PBE run on ScTlSe2(11-20) slab in No. 166, 7.8 Å film finished: conduction band minimum below the vacuum level = 3.42 eV
PBEsol run on Mg3Zn2HgO6(100) slab in No. 5, 4.9 Å film finished: conduction band minimum below the vacuum level = 4.31 eV
SCAN run on KYS2 in R-3m, (11-20) surface, 6.1 Å film finished: conduction band minimum below the vacuum level = 2.29 eV
HSE06@PBE run on Li2TaNbO6(010) slab in No. 38, 13.3 Å film finished: conduction band minimum below the vacuum level = 3.53 eV
HSE06@PBE run on monoclinic Ga2S3(010) slab, 6.4 Å film finished: conduction band minimum below the vacuum level = 3.65 eV
LDA run on InGaAsSb(100) slab in No. 25, 15.3 Å film finished: conduction band minimum below the vacuum level = 4.46 eV
LDA run on MgWO4(110) slab in No. 141, 7.1 Å film finished: conduction band minimum below the vacuum level = 3.84 eV
HSE06@PBE run on KNaTe(001) slab in No. 62, 14.1 Å film finished: conduction band minimum below the vacuum level = 1.57 eV
PBE run on CaMoO4 in I41/a, (001) surface, 11.1 Å film finished: conduction band minimum below the vacuum level = 3.95 eV
r²SCAN+D3(BJ)-ATM run on Ga2AlSb3 in C2221, (110) surface, 11.6 Å film finished: conduction band minimum below the vacuum level = 4.03 eV
PBE0@PBE run on KF in Fm-3m, (001) surface, 10.8 Å film finished: conduction band minimum below the vacuum level = 0.40 eV
PBE0@PBE run on YNbO4(001) slab in No. 13, 10.5 Å film finished: conduction band minimum below the vacuum level = 2.53 eV
optB88-vdW run on Si2CGe(11-20) slab in No. 186, 6.9 Å film finished: conduction band minimum below the vacuum level = 3.99 eV
PBEsol run on SnGe3Te4 in Cm, (010) surface, 8.4 Å film finished: conduction band minimum below the vacuum level = 4.09 eV
PBE run on Al2NP(11-20) slab in No. 160, 6.9 Å film finished: conduction band minimum below the vacuum level = 3.88 eV
WC run on SnSi5 in Imm2, (010) surface, 5.9 Å film, hydrogen-capped finished: conduction band minimum below the vacuum level = 3.13 eV
PBE+D4 run on tolbachite (CuCl2), isolated sheet, 1 layer finished: conduction band minimum below the vacuum level = 5.95 eV
PBE run on ZnO(10-10) slab, 11.4 Å film finished: conduction band minimum below the vacuum level = 4.92 eV; vs experiment: electron affinity 4.6 eV ((10-10) face)
PBEsol+D3 run on Ga3AlP2As2(010) slab in No. 8, 4.0 Å film finished: conduction band minimum below the vacuum level = 3.61 eV
LDA run on MgCdZn3S5(11-20) slab in No. 160, 3.8 Å film finished: conduction band minimum below the vacuum level = 3.80 eV
PBE run on chalcopyrite ZnSnAs2(110) slab, 4.1 Å film finished: conduction band minimum below the vacuum level = 4.20 eV
HSE06@PBE run on CdSe, thin (110)-oriented layer, about 9 Å thick, with S for the outermost Se finished: conduction band minimum below the vacuum level = 4.23 eV
r²SCAN run on rock-salt LiH(110) slab, 14.2 Å film finished: conduction band minimum below the vacuum level = 0.98 eV
PBE+D3(BJ) run on Ti2AsPCl2 in No. 6, isolated sheet, 2 layers (remark: doubtful) finished: conduction band minimum below the vacuum level = 4.47 eV
WC run on Hg3ZnSe2Te2(010) slab in No. 8, 10.9 Å film finished: conduction band minimum below the vacuum level = 4.18 eV
r²SCAN run on hexagonal diamond Si in P63/mmc, (11-20) surface, 15.3 Å film, hydrogen-capped finished: conduction band minimum below the vacuum level = 3.53 eV
HSE06 run on In3AsSb2(010) slab in No. 44, 13.5 Å film finished: conduction band minimum below the vacuum level = 3.94 eV
rev-vdW-DF2 run on 2H-WS2 in No. 194, isolated sheet, 2 layers finished: conduction band minimum below the vacuum level = 4.14 eV; vs experiment: WS2 (R3m): electron affinity 3.62 eV (film, 1 layer, inverse photoemission with UPS)
rev-vdW-DF2 run on ZrSSe in No. 164, isolated sheet, 2 layers finished: conduction band minimum below the vacuum level = 5.47 eV
PBE run on Al4P3As(010) slab in No. 8, 3.9 Å film finished: conduction band minimum below the vacuum level = 3.74 eV
PBE run on GeSi2(001) slab in No. 15, 9.7 Å film, hydrogen-capped finished: conduction band minimum below the vacuum level = 3.72 eV
SCAN run on vacancy-ordered double perovskite Rb2TiCl6(111) slab, 11.8 Å film finished: conduction band minimum below the vacuum level = 4.55 eV